Computed values

When the (100) surface of Cs5H4Br (C2/m) (13.2 Å film) is calculated with r²SCAN, the surface energy is 0.18 J/m2.
When the (100) surface of VIr8 (I4/mmm) (8.1 Å film) is calculated with r2SCAN+SOC (remark: doubtful: it includes the strain energy of another functional's geometry), the surface energy is 3.20 J/m2.
We ran GGA-PBEsol on a Pb3SeTe2(010) slab (C2/c) (film 13.4 angstroms in thickness) and found that its electron affinity is 3.95 eV.
We ran PBEsol+DMFT on LiCu2AgO4 (Pmm2) and found that its largest lasting moment of a d shell in the paramagnet is 0.651 μB, its largest instantaneous moment of a d shell is 0.911 μB and its mass enhancement of the quasiparticles is 3.320.
We ran r2SCAN+rVV10 on MgScS2 (R-3m) and found that its formation energy is -1.91 eV/atom.
When the neutral V_N defect (site 2 of 3) in TiZr5N6 (P-3m1) (36-atom supercell, elemental reference states) is calculated with MACE-MPA-0 (machine-learned potential), the formation energy is 2.61 eV.
When the (001) surface of Co8Au (I4/mmm) (3.5 Å film) is calculated with EAM (force field), the surface energy is 1.97 J/m2.
We ran r²SCAN on a Hf2ScSi2(100) slab (P4/mbm) (film 7.0 angstroms in thickness) and found that its density of states within about 0.2 eV of the Fermi level is 0.928 states/eV per atom.
We ran r2SCAN+rVV10 on a VK3O4(100) slab (I-42m) (film 5.6 angstroms in thickness) and found that its calculated smallest direct gap is 3.409 eV.
We ran MACE-MPA-0 (machine-learned potential) on a NiCoFe(110) slab (P4/mmm) (film 6.9 angstroms in thickness) and found that its surface energy is 2.48 J/m2.
We ran GGA-PBEsol on Co12WTa2 (I4/m) and found that its volume is 11.4 Å³/atom.
In the lab, Co20Al3B6 (Fm-3m) shows an ordered moment of 0.6 μB (for Co, thermomagnetic measurement). We ran HSE on Co20Al3B6 (Fm-3m) and found that its largest spin moment on one atom is 1.722 μB.
We ran r²SCAN on Mg4Zr4Pd3Pt5 (Cm) and found that its mean distance from Pd to its 11 nearest neighbours is 2.832 Å and its mean distance from Pt to its 11 nearest neighbours is 2.831 Å.
When a neutral Mn vacancy in Ba2UMnO6 (Fm-3m) (40-atom cell) is calculated with GGA-PBEsol, the mean outward shift of the defect site's first shell of neighbours is 0.161 Å and the largest shift of a host atom is 0.161 Å.
We ran r²SCAN on the (11-20) surface of KZnP (P-6m2) (10.1 Å film) and found that its electron affinity is 2.30 eV.
We ran HSE12s on Zr4NiGa (P4/mcc) and found that its calculated band gap is 0.00 eV.
We ran Stillinger-Weber (force field) on CdZn2STeSe (Cm) and found that its volume is 25.4 Å³/atom.
When a Zn2IrTi(110) slab (F-43m) (film 6.5 angstroms in thickness) is calculated with PBEsol+DMFT, the largest lasting moment of a d shell in the paramagnet is 0.383 μB, the largest instantaneous moment of a d shell is 1.690 μB and the mass enhancement of the quasiparticles is 1.216.
We ran vdW-DF2 on AgCuSr2Ba2Sb2 (P-4m2) and found that its calculated band gap is 0.40 eV.
We ran r2SCAN+rVV10 on the neutral Ti_Ir defect in IrCrTi2 (P4/mmm) (32-atom supercell, elemental reference states) (remark: doubtful: it includes the strain energy of another functional's geometry) and found that its formation energy is 2.65 eV.
We ran PET-MAD-S 1.6 (machine-learned potential) on delafossite CuYO2 (R-3m) and found that its volume is 15.3 Å³/atom.
When a beta-TeO3(10-10) slab (film 5.7 angstroms in thickness) is calculated with HISS, the calculated smallest direct gap is 3.349 eV.
When a neutral O vacancy (site 8 of 9) in TiNbO4 (Cm) (36-atom cell) is calculated with HSE (remark: doubtful: the run may have ended in a false, metastable or unconverged electronic or spin state), the density of states within about 0.4 eV of the Fermi level is 0.182 states/eV per atom.
When Au9Mg2 (C2/m) is calculated with SevenNet-0 (machine-learned potential), the volume is 18.0 Å³/atom.
When the neutral Al_Ca defect in Al3PdCa2 (R-3m) (24-atom supercell, elemental reference states) is calculated with optB88-vdW (remark: doubtful: it includes the strain energy of another functional's geometry), the formation energy is 1.38 eV.
We ran PBEsol+SOC on the (100) surface of Sr2Ag2NiO2Se2 (I4/mmm) (4.0 Å film) and found that its density of states within about 0.2 eV of the Fermi level is 0.391 states/eV per atom, its largest spin moment on one atom is 1.182 μB and its largest orbital moment on one atom, in size is 0.132 μB.
When a ZnMg3O4(010) slab (Cm) (film 8.2 angstroms in thickness) is calculated with HISS, the calculated band gap is 5.00 eV.
When the (001) surface of TlCO2H (Pnna) (5.8 Å film) is calculated with HSE, the calculated smallest direct gap is 4.032 eV.
We ran rVV10 on the neutral V_Se defect (site 3 of 4) in TiHf3Se8 (P-3m1) (simulation box of 36 atoms) and found that its density of states within about 0.4 eV of the Fermi level is 0.329 states/eV per atom.
We ran SevenNet-l3i5 (machine-learned potential) on Zr3HfPb2Ba2O12 (P-4m2) (remark: doubtful: the cell and its end members may not have kept one structure) and found that its energy of mixing from BaPbHf2O6 and BaPbZr2O6 in the Fm-3m structure is -0.364 meV/atom.
We ran GGA-PBEsol on the Ag_Cd defect (site 3 of 5) in Zn2Cd5Se7 (R3m) (20% Ag doping) and found that its calculated gap between filled and empty levels is 0.000 eV.
When the neutral P_As defect (site 1 of 3) in Al6PAs3Sb2 (Pm) (simulation box of 24 atoms) is calculated with GGA-PBEsol, the calculated widest gap near the Fermi level is 0.707 eV and the calculated gap between filled and empty levels is 0.707 eV.